Simulation summary

Within HSE06, CdMgO10Zn8 [Cmmm] is found to have an average nearest-neighbor distance around Cd (CN = 6) of 2.222 Å.

Within GGA-PBEsol, a neutral Cd-on-Hg antisite (site 2 of 2) in Cd2Hg2Zn3Te7 [Cm] (42-atom cell) is found to have a calculated width of the largest electronic gap close to EF of 0.229 eV and a calculated HOMO-LUMO gap of 0.229 eV.

Within r²SCAN, Te at the Se position (Te_Se) in AgCu8Se6 [R-3] (1 in 12) (remark: doubtful: the cells may differ in a second way, such as a distortion that only some of them made, so their differences needn't come from the stated change) is found to have a lattice constant a of 6.822 Å, a lattice parameter c of 21.08 Å, an average bond length at the dopant site (6 nearest neighbors) of 2.725 Å and a volume change per atom of 2.269 %.

a (010)-oriented Rb2SnTe4Zn2 surface [C2/m] (6.7 Å film) was studied in HISS+SOC, where its EA equals 1.80 eV.

A neutral La vacancy (V_La) (next to 4 Br and 2 Cl) in ordered La2Br2.5Cl0.5 [C2/m] (30-atom cell, from the pure elements) was studied in TM (remark: doubtful: it includes the strain energy of another functional's geometry), where its defect formation energy equals 0.39 eV.

Te substituting for S (site 2 of 2) in a sheet of HfS2Br2 (1 in 12) was studied in sX-LDA, where its EA equals 4.54 eV.

Within rMS-RPBEl, Y at the Sr position (Y_Sr) (16-fold site) in Ag11Sr3 [C2/m] (1 in 6) is found to have an electronic density of states near the Fermi level (within about 0.4 eV) of 0.365 states/eV per atom.

Cl at the Te position (Cl_Te) (next to 2 V and 1 Zr) in a sheet of S4Te2VZr2 (1 in 6) was studied in r²SCAN, where its lattice constant a equals 3.642 Å, its lattice parameter b equals 19.18 Å, its thickness t measured between outermost atomic centres equals 3.869 Å, its average bond length at the dopant site (3 nearest neighbors) equals 2.668 Å and its change in the in-plane area per atom equals 0.413 %.

a (110)-oriented cubic AsB surface [F-43m] (16.9 Å film) was studied in HSE06@PBE, where its calculated direct band gap equals 2.294 eV. As measured, bulk AsB (zinc blende, F-43m) has a smallest direct gap of 4.12 eV (300 K, spectroscopic ellipsometry).

The (10-11) surface of Pt2NiIn4 [R-3m] (3.6 Å film) was studied in r²SCAN, where its WF equals 4.12 eV.

Within r²SCAN, B at the O position (B_O) in CaC2-type BaO2 (1 in 16) is found to have a lattice constant a of 3.879 Å, a lattice parameter c of 6.857 Å, a mean separation between the doped site and its nearest neighbour (NN) of 1.294 Å and a volume change per atom of 3.658 %.

a (001)-oriented AgBa2O4 surface [I4/mmm] (6.4 Å film) was studied in HSE06, where its WF equals 3.74 eV.

Neutral Mn on the Al site (Mn_Al) (next to 9 Al and 2 Co) in Al12CoMn [Amm2] (42-atom cell, from the pure elements) was studied in LDA (remark: doubtful: it includes the strain energy of another functional's geometry), where its defect formation energy equals 0.12 eV.

Within HSE12, Pt2CuAl3 [P-4m2] is found to have an electronic density of states near the Fermi level (within about 0.4 eV) of 0.299 states/eV per atom.

Within r2SCAN+SOC, MoNb2Zn [P4/mmm] (remark: doubtful: it includes the strain energy of another functional's geometry) is found to have a formation energy per atom of -0.09 eV per atom.

S at the Se position (S_Se) (site 1 of 3) in a sheet of GaSe (1 in 18) was studied in HSE06, where its energy of substitution equals -0.05 eV.